First-principles data

Formula, Space group, Case, experiment, Method, Result
CuH4KNa2, "I-4, #82", -, -, r2SCAN+SOC, energy separation of the spin-split valence bands 2 meV; conduction-band spin splitting 0.00 meV
Gd3NSe3, "Pnma, #62", -, -, r2SCAN, electron effective mass along the b axis 0.28 mₑ; me* along c 1.2 mₑ; a-axis electron effective mass 1.8 mₑ
Ni(UO2)2(AsO4)2·12H2O, "P-1, #2", -, -, r2SCAN+U+rVV10, total magnetic moment per atom 0.04 Bohr magnetons per atom
As4Nb5, "I4/m, #87", -, -, r2SCAN, ΔEf -0.71 eV per atom
FrNpSe2, "P63/mmc, #194", -, -, r2SCAN+rVV10, volume per atom 34.7 Å³/atom
NbTa2W, "P4/mmm, #123", -, -, r2SCAN, EFG tensor eigenvalue Vzz for Ta 11.4 ×10²¹ V/m²; EFG asymmetry parameter η at the Ta site 0.88; size of the Ta NMR quadrupolar coupling CQ 874 MHz; Ta NQR frequency ν_NQR (highest line) 172 MHz; EFG tensor eigenvalue Vzz for Nb 0.28 ×10²¹ V/m²; EFG asymmetry parameter η at the Nb site 0.00
In2RuSc2, "I4/mmm, #139", 99Ru Mössbauer spectrum, -, r2SCAN, Ru Mössbauer shift δ (w.r.t. Ru metal) 0.01 mm/s; eQV_zz(Ru) 0.68 mm/s; EFG tensor eigenvalue Vzz for Ru 8.74 ×10²¹ V/m²; EFG asymmetry parameter η at the Ru site 0.00
ZrPdZn2, Cmcm, -, -, r2SCAN, nearest-neighbour Zn–Zn distance 2.46 Å; distance between the nearest palladium and zinc atoms 2.54 Å; distance between the nearest zirconium and palladium atoms 2.72 Å
SiY2Zn5, "Cmcm, #63", -, -, r2SCAN, CIE 1976 lightness 77; color coordinate a* 4; b* (CIELAB color) 2; C* (CIELAB color) 5
CaCu4Ga2Y2, "C2/m, #12", -, -, r2SCAN, EFG tensor eigenvalue Vzz for Ga 4.62 ×10²¹ V/m²; EFG asymmetry parameter η at the Ga site 0.04; size of the Ga NMR quadrupolar coupling CQ 19.1 MHz; Ga NQR frequency ν_NQR (highest line) 9.55 MHz
KAuTe, Pmma, -, -, r2SCAN+rVV10, conduction-band effective mass 0.50 mₑ
Cu9MgSb2, "R-3m, #166", -, -, r2SCAN, interband contribution to ε2 at 0.5 eV 163; interband contribution to ε2 at 0.75 eV 88; interband contribution to ε2 at 1 eV 62; interband contribution to ε2 at 1.25 eV 41; interband contribution to ε2 at 1.5 eV 32; interband contribution to ε2 at 2 eV 18
ordered K0.5Li0.5HgCl3, "R-3, #148", -, -, r2SCAN+rVV10, average Bader volume of K 21.6 Å^3; average Bader volume of Li 3.7 Å^3; average Bader volume of Hg 19.6 Å^3; average Bader volume of Cl 30.6 Å^3
Co2PSi3, "P-4m2, #115", -, -, r2SCAN, plasma energy ħω_p 5.29 eV; r.m.s. Fermi speed 7.32 ×10⁵ m/s; ρ·λ 13.7 ×10⁻¹⁶ Ω m²; lowest Drude plasma frequency 5.18 eV; maximum Drude plasma frequency 5.34 eV; ρλ product along the best axis 13.5 ×10⁻¹⁶ Ω m²
RbCuCrF6, C2, -, -, r2SCAN+U shifted to the HSE06 gap, n∞ 1.48; ε_inf 2.18; n at 589 nm 1.49; double refraction at long wavelengths 0.051; birefringence Δn at 589 nm 0.057; νd 59
Cr3C2, Pnma, -, volume = 8.98 Å³/atom (diffraction), r2SCAN, volume per atom 8.9 Å³/atom
Ba2SrSn2, P4/mbm, -, -, r2SCAN, plasma energy ħω_p 1.62 eV; r.m.s. Fermi speed 2.24 ×10⁵ m/s; ρ·λ 44.3 ×10⁻¹⁶ Ω m²; lowest Drude plasma frequency 1.21 eV; maximum Drude plasma frequency 2.23 eV; ρλ product along the best axis 24.7 ×10⁻¹⁶ Ω m²
Ba6Ru3O12Cl2, P-3m1, -, -, HSE06, calculated direct gap Eg^dir 1.85 eV
Sr4ScIn5, P4/mmm, -, -, r2SCAN, Sr 4d PDOS at EF (states/eV/Sr atom) 0.36; Sc 3d PDOS at EF (states/eV/Sc atom) 1.00; In 5s PDOS at EF (states/eV/In atom) 0.048; In 5p PDOS at EF (states/eV/In atom) 0.47
CrIr5Ru2, "Fmm2, #42", -, -, r2SCAN, density of states at the Fermi level with spin-orbit coupling 0.94 per eV per atom; cohesive energy with SOC 6.08 eV per atom
La2MoN3, Immm, -, -, r2SCAN, distance between the nearest molybdenum and nitrogen atoms 2.01 Å; distance between the nearest lanthanum and nitrogen atoms 2.59 Å
Au2Ga2YZn, "P-3m1, #164", -, -, r2SCAN, EFG tensor eigenvalue Vzz for Y -1.84 ×10²¹ V/m²; EFG asymmetry parameter η at the Y site 0.00; EFG tensor eigenvalue Vzz for Ga 7.17 ×10²¹ V/m²; EFG asymmetry parameter η at the Ga site 0.00; size of the Ga NMR quadrupolar coupling CQ 29.7 MHz; Ga NQR frequency ν_NQR (highest line) 14.8 MHz
V3Ru2Rh, P4/mmm, -, -, r2SCAN, reflectivity at 450 nm 58 %; reflectivity at 550 nm 56 %; reflectivity at 633 nm 60 %; reflectivity at 650 nm 60 %
AlCr8HfTa2, "P3m1, #156", -, -, r2SCAN, reflectivity at 450 nm 62 %; reflectivity at 550 nm 61 %; reflectivity at 633 nm 61 %; reflectivity at 650 nm 61 %